r2SCAN run on WGeSi (space group I4mm), at 3 GPa (remark: without LO-TO splitting) finished: highest Γ-point phonon frequency = 382 cm^-1
PBE run on boron phosphide, 2D sheet (remark: without LO-TO splitting) finished: highest Γ-point phonon frequency = 961 cm^-1
PET-OMat-S (machine-learned potential) run on monoclinic CrTi2N3 (space group C2/m) (remark: without LO-TO splitting) finished: highest Γ-point phonon frequency = 600 cm^-1
PET-OMat-S+D3(BJ) (machine-learned potential) run on orthorhombic barium iodide (space group Pnma) (remark: without LO-TO splitting) finished: highest Γ-point phonon frequency = 110 cm^-1
PBEsol run on TiO2-II (space group Pbcn) (remark: without LO-TO splitting) finished: highest Γ-point phonon frequency = 804 cm^-1; vs experimental value: TiO2 (rutile, P42/mnm): highest zone-centre phonon = 826 cm⁻¹ (B2g, highest Raman-active mode)
MACE-MPA-0 (machine-learned potential) run on tetragonal NbHfPb2O6 (space group P4/mmm) (remark: without LO-TO splitting) finished: highest Γ-point phonon frequency = 628 cm^-1
PBEsol run on trigonal silicon carbide (space group P3m1), -1.2% biaxial strain parallel to (10-10) (remark: without LO-TO splitting) finished: highest Γ-point phonon frequency = 949 cm^-1; vs experimental value: unstrained SiC (3-layer polytype, F-43m): highest zone-centre phonon = 795 cm⁻¹ (Raman)
SevenNet-l3i5 (machine-learned potential) run on tetragonal VScSi2S2 (space group P4mm) (remark: without LO-TO splitting) finished: highest Γ-point phonon frequency = 331 cm^-1
PBE run on tetragonal perovskite barium titanium oxide (remark: without LO-TO splitting) finished: highest Γ-point phonon frequency = 573 cm^-1; vs experimental value: highest zone-centre phonon = 519 cm⁻¹ (polycrystal, Raman)
GFN1-xTB (tight binding) run on trigonal SiGe (space group P3m1), +3.6% [11-20] uniaxial strain, lateral dimensions fixed (remark: without LO-TO splitting) finished: highest Γ-point phonon frequency = 404 cm^-1; vs experimental value: Si0.5Ge0.5 (diamond-type random alloy, Fd-3m): highest zone-centre phonon = 490 cm⁻¹ (film, 300 K, Raman scattering)
PBE run on orthorhombic PbSrPI (space group Pmm2), constrained to the BaPbPI lattice (remark: without LO-TO splitting) finished: highest Γ-point phonon frequency = 245 cm^-1
PBEsol run on spinel CdAl2S4 (space group Fd-3m) (remark: without LO-TO splitting) finished: highest Γ-point phonon frequency = 432 cm^-1; vs experimental value: CdAl2S4 (I-4): highest zone-centre phonon = 447 cm⁻¹ (at room temperature, by Raman scattering, on a single crystal)
SevenNet-0 (machine-learned potential) run on rhombohedral Nb2Ta2HfC5 (space group R3m) (remark: without LO-TO splitting) finished: highest Γ-point phonon frequency = 628 cm^-1
MACE-MPA-0 (machine-learned potential) run on B4NPAs2 (space group R3m) (remark: without LO-TO splitting) finished: highest Γ-point phonon frequency = 824 cm^-1
LDA run on tetragonal copper gallium disulfide (space group P4/mmm) (remark: without LO-TO splitting) finished: highest Γ-point phonon frequency = 329 cm^-1; vs experimental value: CuGaS2 (chalcopyrite, I-42d): highest zone-centre phonon = 372 cm⁻¹ (Raman spectroscopy)
PET-OMAD-S (machine-learned potential) run on In3AlSb2As2 (space group C2) (remark: without LO-TO splitting) finished: highest Γ-point phonon frequency = 325 cm^-1